AuScO2 (space group R-3m)
functional: TASK
electron band mass: 0.67 m_e

SiH8 (space group I-4m2), at a pressure of 1 GPa
functional: rev-vdW-DF2
remark: doubtful
electron band mass: 0.73 m_e

Hf4ZrS9Se (space group P3m1)
functional: HSE06+D3
electron band mass: 0.73 m_e

delafossite AgInO2 (space group R-3m), -3% biaxial strain in the (11-20) plane, other dimensions held
functional: HSE06
electron band mass: 0.37 m_e

LiCa4TaNb2O12 (space group I4/mmm)
functional: MS1
electron band mass: 0.77 m_e

PbO (space group P4/nmm)
functional: r2SCAN+rVV10
electron band mass: 0.28 m_e

BaZr4O9 (space group Pmmn)
functional: r2SCAN
remark: doubtful
electron band mass: 2.89 m_e

NaSrRhF6 (space group P312)
functional: HSE06
remark: doubtful
electron band mass: 4.13 m_e

Y6IrO12 (space group R-3), +3% uniaxial strain parallel to [0001]
functional: r2SCAN
remark: doubtful
electron band mass: 2.26 m_e

ZrSi3C4 (space group Amm2)
functional: revTPSS
electron band mass: 0.44 m_e

hexagonal diamond Si (space group P63/mmc), +1.5% shear strain between [0001] and [1-100]
functional: MS0
remark: doubtful
electron band mass: 0.29 m_e
observed: unstrained Si (Fd-3m): electron mass = 0.26 mₑ (a conductivity mass)

Sn3Ge2SiN8 (space group R3m), +1% uniaxial strain along [1-100]
functional: r2SCAN
electron band mass: 0.21 m_e